Calculated properties

With HSE06+D3(BJ), we obtain for S5Se3W4 [P3m1] (pressure: 1.5 GPa) a volume of 17.2 Å³ per atom. Calculations on yttrium scandium vanadium oxide (YScV2O8) [I-4] (-0.75% biaxial strain parallel to (001)) with PET-MAD-S 1.6 (machine-learned potential) yield a volume of 11.1 Å³ per atom. Calculations on wurtzite BeO (+1.5% biaxial strain parallel to (11-20)) with Tersoff (force field) yield a volume of 7.6 Å³ per atom. Experiment gives unstrained BeO (P63mc) a volume of 6.90 Å³/atom (diffraction). Calculations on ClCsKO2 [Cm] with r2SCAN yield a volume of 27.2 Å³ per atom. Calculations on BeZnGe2As4 [I-4] with r2SCAN yield a volume of 21.1 Å³ per atom. With mBEEF, we obtain for barium magnesium fluoride (Ba2MgF6) [P-3m1] a volume of 14.7 Å³ per atom. Calculations on Cd2SeTe [I-42d] with HSE06 yield a volume of 32.0 Å³ per atom. Calculations on tin germanide (SnGe7) [P3m1] with r2SCAN yield a volume of 24.3 Å³ per atom.